Calculated properties

chalcopyrite AgInTe2 by r2SCAN0 → volume 33.7 Å3/atom; vs measured: volume 33.02 Å³/atom (diffraction)
CoPS3 (C2/m) by B3LYP (remark: it relaxed far from the starting structure) → volume 34.3 Å3/atom
Yb-211 (BaYb2CuO5) by r2SCAN+U → volume 13.2 Å3/atom; vs measured: volume 13.28 Å³/atom (diffraction)
CaBi2 (Cmcm) by PBE0 → volume 31.0 Å3/atom; vs measured: volume 30.82 Å³/atom (diffraction)
CuCd(SeO3)2 (P2_1/c) by PBE0 → volume 14.8 Å3/atom; vs measured: volume 14.13 Å³/atom (293 K, diffraction)
Hg3Se2Br2 (C2/m) by revPBE (remark: it relaxed far from the starting structure) → volume 37.9 Å3/atom; vs measured: volume 28.79 Å³/atom (diffraction)
portlandite (Ca(OH)2) by DFT-PBEsol → volume 10.5 Å3/atom; vs measured: volume 10.97 Å³/atom (298 K, diffraction)
chalcopyrite CuGaTe2 (I-42d) by revPBE+D3 → volume 26.6 Å3/atom